[DFT (PBE)] Pd3Ru2PtSi3 (space group Amm2, No. 38), (001) in-plane biaxial strain of -1%: calculated Eg = 0.00 eV
[vdW-DF] MgAg2 (space group Fd-3m, No. 227), at the lattice parameters of MgCu2 (remark: without LO-TO splitting): highest-frequency Γ mode without LO–TO splitting = 454 cm⁻¹
[RPBE] rock-salt AgCl (space group Fm-3m), +1.5% biaxial strain in the (110) plane: calculated smallest direct gap = 2.785 eV; vs measured: unstrained AgCl (Fm-3m): smallest direct gap 5.1 eV (roughly, at an unstated temperature, from the absorption edge)
[DFT (PBEsol)] HfZr2O6 (space group Immm, No. 71), 4.5 GPa: mean atomic volume = 10.6 Å^3/atom
[DFT (PBEsol)] Mg2CdZnO4 (space group P4/mmm, No. 123): compression modulus = 159 GPa
[PET-MAD-S 1.6 (machine-learned potential)] Sc2GaN3 (space group C2/m, No. 12), -3% [100] uniaxial strain: total energy per atom referenced to zero strain = 12.09 meV per atom, tension-positive uniaxial stress = -12.21 GPa
[DFT-LDA] Ge4ScBi3Te10 (space group Pm, No. 6) (remark: doubtful): calculated Eg = 0.37 eV
[revPBE+SOC] ordered CuCl0.5I0.5 (space group P3m1, No. 156): electron band mass = 0.22 m_e